DFT results

We ran SOGGA on TlIrCrO6 (space group P312) (remark: doubtful) and found that its magnetic moment per atom is 0.02 μB/atom.
When K2MnCl4Br2 (space group I4/mmm) (+2.4% uniaxial strain along [001]) is calculated with HSE06, the magnetic moment per atom is 0.33 μB/atom.
When AlLa3MnS7 (space group No. 173) (spins ferromagnetic) is calculated with PBEsol, the magnetic moment per atom is 0.42 μB/atom.
When CoFePt (space group No. 194) is calculated with mBEEF, the magnetic moment per atom is 1.72 μB/atom.
When SrRuFeO6 (space group P312) is calculated with r²SCAN, the magnetic moment per atom is 0.67 μB/atom.
We ran HSE06 on CeO6SbZr (space group No. 149) and found that its magnetic moment per atom is 0.11 μB/atom.
We ran PBEsol on Ba3Cl2O5Tb2 (space group No. 139) (+2.4% biaxial strain in the (110) plane, other dimensions held) and found that its magnetic moment per atom is 1.00 μB/atom.
We ran r²SCAN on CrN5Ta3V (space group No. 160) and found that its magnetic moment per atom is 0.43 μB/atom.
We ran HISS on FeIr3 (space group No. 194) (on the lattice of WIr3) and found that its magnetic moment per atom is 1.03 μB/atom.
We ran LAK on a 2D sheet of chromium(III) oxychloride (-1% uniaxial strain in its plane, at right angles to a shortest lattice vector) and found that its magnetic moment per atom is 1.00 μB/atom.
When Cr2Fe (space group No. 69) is calculated with PBEsol+SOC, the magnetic moment per atom is 0.58 μB/atom.
We ran PBEsol on Pt2Ni (space group Immm) (spins ferromagnetic) and found that its magnetic moment per atom is 0.41 μB/atom.
When Mn8O (space group No. 225) is calculated with r²SCAN (remark: doubtful: the cell isn't fully relaxed), the magnetic moment per atom is 3.29 μB/atom.
We ran LDA+SOC on Ge2Mn2Yb (space group No. 139) (-0.8% biaxial strain in the (001) plane) (remark: not the ground state; 4f moments left out) and found that its magnetic moment per atom is 0.90 μB/atom.
We ran LDA+SOC on Pd2Sn3U (space group No. 191) (remark: not the ground state) and found that its magnetic moment per atom is 0.37 μB/atom.
When Fe2NpSi2 (space group No. 139) (+1.5% biaxial strain in the (001) plane) is calculated with PBEsol+SOC (remark: doubtful), the magnetic moment per atom is 0.00 μB/atom.
We ran HSE06 on Au2FeIn (space group No. 47) (+1.5% uniaxial strain along [100]) and found that its magnetic moment per atom is 0.00 μB/atom.
We ran r²SCAN on Al2Ir2MnNiSc2 (space group No. 115) (remark: doubtful) and found that its magnetic moment per atom is 0.33 μB/atom.
In experiments on unstrained AlCo2Ti (Fm-3m), the saturation moment per atom is 0.185 μB. When Heusler AlCo2Ti (+2% uniaxial strain along [001]) is calculated with LDA, the magnetic moment per atom is 0.00 μB/atom.
When plutonium trifluoride (space group No. 194) (+0.8% uniaxial strain along [11-20]) is calculated with r²SCAN, the magnetic moment per atom is 1.25 μB/atom.
When Ca2TaTiO6 (space group R3) (on the lattice of Ca2TaPbO6) is calculated with MS-PBEl, the magnetic moment per atom is 0.10 μB/atom.
We ran PBEsol on Ti2TaNbNi2Al10 (space group I4/mmm) and found that its magnetic moment per atom is 0.11 μB/atom.
When U2N2Te (space group I4/mmm) (+5.4% shear strain between [100] and [001]) is calculated with HSE06, the magnetic moment per atom is 0.80 μB/atom.
When MnFe5PtCo (space group Amm2) is calculated with PBEsol, the magnetic moment per atom is 2.24 μB/atom.
When Co2Ni2PdPt5 (space group No. 10) is calculated with LDA+SOC, the magnetic moment per atom is 0.65 μB/atom.
We ran r²SCAN on Ir6MnMo (space group No. 187) (spins parallel) and found that its magnetic moment per atom is 0.34 μB/atom.
We ran rVV10 on Cr2S6Ti (space group No. 12) (+1.5% uniaxial strain along [010]) and found that its magnetic moment per atom is 0.48 μB/atom.
We ran r²SCAN on Cu2Fe2O6Te (space group No. 12) and found that its magnetic moment per atom is 0.73 μB/atom.
We ran PBEsol on CrRh4 (space group No. 87) and found that its magnetic moment per atom is 0.26 μB/atom.
When CrPt12Zn3 (space group No. 123) is calculated with r2SCAN+rVV10, the magnetic moment per atom is 0.17 μB/atom.
We ran LDA on Al2Fe2PdRhTi2 (space group No. 115) and found that its magnetic moment per atom is 0.00 μB/atom.
When unstrained CrTe2 (P-3m1) is measured, the saturation moment per atom is 0.5667 μB. We ran r²SCAN on chromium ditelluride (space group No. 58) (-0.5% biaxial strain in the (001) plane) (remark: not the ground state) and found that its magnetic moment per atom is 0.00 μB/atom.